Computed values

With PBEsol, we obtain for the (10$\bar{1}$0) surface of Co$_{2}$NiSi$_{6}$ (P$\bar{3}$m1) (9.8 Å slab) an electron work function of 5.0 eV.
With LDA, we obtain for a 2D sheet of ZrSnSe$_{2}$S$_{2}$ (P2/m) (layer count 2) an electron work function of 6.1 eV.
With PBE+D3(BJ), we obtain for a sheet of WSTe (R3m) (4 layers) (remark: doubtful) an electron work function of 3.0 eV.
Calculations on a 2D sheet of graphite (C) (P6$_{3}$/mmc) (1 monolayer) with MS2 (remark: doubtful) yield an electron work function of 4.0 eV. In the lab, C (graphene, P63/mmc) shows a work function of 4.6 eV (monolayer).
Calculations on the (001) surface of Au$_{2}$AgSn (Cmcm) (12.3 Å slab) with PBEsol yield an electron work function of 4.7 eV.
Calculations on a (100)-oriented film of Ni$_{2}$MnGa (~8 Å thick ({110} of the parent tetragonal lattice), outermost Mn replaced by Re) with PBEsol yield an electron work function of 5.0 eV.
With PBE, we obtain for the (110) surface of B2 RuTi (10.8 Å slab) an electron work function of 4.5 eV.
With PBE, we obtain for the (110) surface of NiIr (P4/mmm) (3.8 Å slab) an electron work function of 5.3 eV.